alpha-TeO₂ in P4₁2₁2, uniaxial [110] strain of -2.4% by DFT (r2SCAN) -> computed min. direct gap 3.452 eV; vs experiment: unstrained TeO2 (alpha-TeO2 (paratellurite), P41212): smallest direct gap = 3.79 eV (powder, diffuse reflectance spectroscopy)
ordered BaZr₀.₅Ti₀.₅O₃ in P4/mmm, at 8 gigapascals by r²SCAN+SOC -> computed min. direct gap 2.875 eV
rhombohedral BaTiO3 in R3m by GW (G0W0@PBE) -> computed min. direct gap 4.269 eV; vs experiment: BaTiO3 (tetragonal, P4mm): smallest direct gap = 3.13 eV (single crystal, 298 K, from k^2 extrapolation, optical absorption edge)
ordered CdGe₀.₅Si₀.₅O₃ in R3 by HSE06@PBE -> computed min. direct gap 3.764 eV
Ge₂Bi₂Te₅ in Cm by hybrid DFT (HSE06) -> computed min. direct gap 0.540 eV
HfSiC₂ in P3m1, fixed TiSiC₂ cell by WC -> computed min. direct gap 0.895 eV
ordered Sn₀.₂₅Ge₀.₂₅Si₀.₅O₂ in P1 by PW91 -> computed min. direct gap 2.740 eV
YLuAl₂O₆ in P3̄m1 by HSE06@PBE -> computed min. direct gap 5.609 eV
ordered Si₀.₂₅Ge₀.₇₅O₂ in C2/m by rev-vdW-DF2 -> computed min. direct gap 1.853 eV
ordered Hg₀.₂₅Cd₀.₇₅S₀.₇₅Se₀.₂₅ in P3m1, fixed HgZn₃S₃Se cell by PBEsol+SOC -> computed min. direct gap 0.574 eV
InS, freestanding sheet, +0.75% in-plane uniaxial strain perpendicular to the shortest lattice vector by HSE06@PBE -> computed min. direct gap 2.852 eV
Pb2BiTaO6 in Pmm2 by DFT (PBE) -> computed min. direct gap 1.587 eV
SnSiC2 in P3m1, -0.75% biaxial strain in the (0001) plane by GW (G0W0@PBE) -> computed min. direct gap 3.072 eV
Sb₂SSeTe in R3m, +1.5% biaxial strain parallel to (0001), zero out-of-plane strain by PBE0@PBE -> computed min. direct gap 1.129 eV
LiF by DFT (r2SCAN) -> computed min. direct gap 10.63 eV; vs experiment: band gap = 13.7 eV (single crystal, optical absorption)
ordered Cd₀.₅Zn₀.₅Se₀.₅Te₀.₅ in P3m1 by hybrid DFT (HSE06) -> computed min. direct gap 0.467 eV
NaAuBr₂ in R3̄m by HSE06@PBE -> computed min. direct gap 2.005 eV
ordered AlP₀.₅As₀.₅ in R3m by DFT (PBE) -> computed min. direct gap 2.140 eV
BiSb₃S₃Te₃ in R3m, uniaxial [100] strain of -3% by r²SCAN+D4 -> computed min. direct gap 0.417 eV
Sb₂GeO₅ in Cmc2₁ by HSE06@PBE -> computed min. direct gap 3.464 eV
IrSbS in Pmn21 by DFT (PBE) -> computed min. direct gap 0.935 eV
Ga₂AlN₃ in P6₃mc by GW (G0W0@PBE) -> computed min. direct gap 3.594 eV; vs experiment: Ga2AlN3 (alloy, P63mc): band gap = 4.09 eV (film, photoluminescence peak)
WO₂, freestanding sheet by HSE06@PBE -> computed min. direct gap 2.708 eV
alpha-SnO in P4/nmm by optB88-vdW -> computed min. direct gap 1.898 eV; vs experiment: smallest direct gap = 2.27 eV